Simulation summary

Within PET-MAD-S 1.6 (machine-learned potential), Fr3CuAg2As2 in C2/m, monoclinic is found to have a V/N of 33.7 Å³ per atom.

Ca5Au2 in C2/c, monoclinic (-1.2% strain applied along the [010] axis) was studied in r2SCAN meta-GGA, where its V/N equals 31.7 Å³ per atom. In experiments on unstrained Ca5Au2 (C2/c), the volume is 31.50 Å³/atom (diffraction).

FeNi2Pd2Cu3 in P4mm, tetragonal was studied in PET-OMat-S (machine-learned potential), where its V/N equals 12.5 Å³ per atom.

Within SG4, Hf2GeAs3 in P-4m2, tetragonal is found to have a V/N of 18.0 Å³ per atom.